DFT results

According to SevenNet-0 (machine-learned potential), GaAlBAs3 [P3m1] (-0.8% biaxial strain in the (0001) plane) has a strain-induced change in total energy of 1.052 meV per atom and an average of the two in-plane principal stresses (tension taken as positive) of -1.060 GPa. According to PET-MAD-S 1.6 (machine-learned potential), Ta$_5$NbC$_6$ [Pmmm] has a G$_H$ of 137.4 GPa and a polycrystalline Young's modulus (Hill) of 348.5 GPa. According to EAM (force field), CoAg [P-6m2] (-3.6% uniaxial strain along [1-100], other dimensions held) has a strain-induced change in total energy of 13.89 meV per atom and a longitudinal stress in uniaxial tension (+) or compression (−) of -8.925 GPa. According to BLYP, CoPt$_2$NiAl$_4$ [Amm2] (biaxially strained by +1.5% in the (001) plane) has a DOS within ~0.2 eV of E$_F$ of 0.491 states/eV per atom. At the HSE03 level, Pb2ZrTiO6 [R3m] shows a calculated bandgap energy of 3.86 eV. At the GGA-PBEsol level, SrMg [Pm$\bar{3}$m] (fixed SrCd cell) (remark: without LO-TO splitting) shows a highest-frequency Γ mode without LO–TO splitting of 199 cm-1. At the GW (G0W0@PBE) level, WSeTe [P-3m1] shows a calculated direct gap E$_g$,dir of 1.635 eV. At the HSE06@PBE level, WMoS$_3$Se [P3m1] shows a calculated bandgap energy of 1.21 eV. At the SevenNet-0 (machine-learned potential) level, YNbPt$_2$ [Amm2] shows a bulk elastic modulus of 135 GPa. According to GGA-PBE, wurtzite CuCl [P63mc] (-1% biaxial strain in the (0001) plane) has a volume of 20.0 Å³/atom. As measured, unstrained CuCl (P63mc) has a volume of 21.25 Å³/atom (diffraction). According to PBE+U, Rb$_3$MnGe$_2$O$_7$ [C2/c] has a net spin moment of 0.31 μB per atom. At the GGA-PBEsol level, In2Ga3YN6 [P3m1] (+1.5% biaxial strain in the (0001) plane) shows a volume of 14.0 Å³/atom.